Calculated properties

With HSE, we obtain for Fe2Pd3Pt3 (Fmmm) a magnetic moment per atom of 0.0 μ_B/atom.
With HSE, we obtain for TaMoCo3Al3 (Pmm2) a magnetic moment per atom of 0.6 μ_B/atom.
With HSEsol, we obtain for NbCoSe2 (P-4m2) (+2.4% (001) biaxial strain) a magnetic moment per atom of 0.2 μ_B/atom.
With LDA (VWN), we obtain for MgMnIrPt (F-43m) (remark: not the ground state) a magnetic moment per atom of 1.0 μ_B/atom.
Calculations on EuCu2Si2 (I4/mmm) (16 GPa) with PBEsol+SOC yield a magnetic moment per atom of 1.3 μ_B/atom.
Calculations on Rb3CrTe4 (I-43m) (-1% (001) biaxial strain) with HSE yield a magnetic moment per atom of 0.1 μ_B/atom.
Experiment gives unstrained Mn2CoGe (F-43m) a saturation moment per atom of 0.7475 μB (polycrystal, 5 K, SQUID). Calculations on inverse Heusler Mn2CoGe (F-43m) (-0.75% (001) biaxial strain) with r²SCAN (remark: doubtful: the run may have ended in a false, metastable or unconverged electronic or spin state) yield a magnetic moment per atom of 2.2 μ_B/atom.
With HSE, we obtain for Fe7Ni2 (P-31m) a magnetic moment per atom of 2.5 μ_B/atom.
With DFT-LDA, we obtain for C4H10Br2CuN10 (P-1) (4 GPa) a magnetic moment per atom of 0.0 μ_B/atom.
When Fe0.5Ni0.5 (alloy, Fm-3m) is measured, the saturation moment per atom is 1.69 μB (experimental value quoted from Swartzendruber et al.). With GGA-PBEsol, we obtain for FeNi (R-3m) a magnetic moment per atom of 1.6 μ_B/atom.
With r²SCAN, we obtain for Co3Ag4Cu (P2/m) a magnetic moment per atom of 0.7 μ_B/atom.
Calculations on InMnGaH6 (P312) with MS2 yield a magnetic moment per atom of 0.1 μ_B/atom.
Calculations on Mo3MnGa2C2 (P3m1) with r²SCAN yield a magnetic moment per atom of 0.3 μ_B/atom.
Calculations on CoNi2In3 (P-3m1) with GGA-PBEsol yield a magnetic moment per atom of 0.1 μ_B/atom.
With rev-vdW-DF2, we obtain for W2VSe6 (C2/m) a magnetic moment per atom of 0.1 μ_B/atom.
With r²SCAN, we obtain for Cd5NiO6 (P31m) a magnetic moment per atom of 0.2 μ_B/atom.